Simulation summary

Calculations on AlZr3C2 MAX phase with r2SCAN+SOC yield a mean atomic volume of 16.0 A^3/atom.
Calculations on Rh2LaSi2N [I4/mmm] with MACE-MPA-0 (machine-learned potential) yield a mean atomic volume of 15.8 A^3/atom.
Calculations on GaIn2BP3Sb [Amm2] with AM05 yield a mean atomic volume of 22.0 A^3/atom.
Calculations on Mg2GeO4 [Imma] (-1% uniaxial strain along [001]) with GGA-PBEsol yield a mean atomic volume of 10.3 A^3/atom. Measurements on unstrained Mg2GeO4 (Fd-3m) find a volume of 10.01 Å³/atom (diffraction).
With PET-OMAD-S (machine-learned potential), we obtain for Zn2Mg3O5 [R-3m] (external pressure of 6 GPa) a mean atomic volume of 9.2 A^3/atom.
Calculations on Mo5Ta [P2/m] (uniaxially strained by -2% along [100]) with WC yield a mean atomic volume of 15.7 A^3/atom.
With r2SCAN+D3(BJ), we obtain for tetradymite-type Bi2Te2Se [R-3m] (uniaxially strained by +3% along [1-100]) a mean atomic volume of 33.3 A^3/atom.
Calculations on GeSi2 [Imma] (uniaxially strained by +1% along [010]) with DFT-LDA yield a mean atomic volume of 20.6 A^3/atom.
Calculations on Ag2Rh3Sb [P-3m1] with HSE06 hybrid DFT yield a mean atomic volume of 15.7 A^3/atom.
Calculations on CuNaSc2O4 [R-3m] (m/n superlattice, m = 1, n = 1) with vdW-DF-cx yield a mean atomic volume of 13.4 A^3/atom.
With mBEEF, we obtain for Ga5NPAs3 [Cm] (remark: doubtful: the cell isn't fully relaxed) a mean atomic volume of 19.7 A^3/atom.
Calculations on stannite copper cadmium tin sulfide with DFT-LDA yield a mean atomic volume of 20.2 A^3/atom.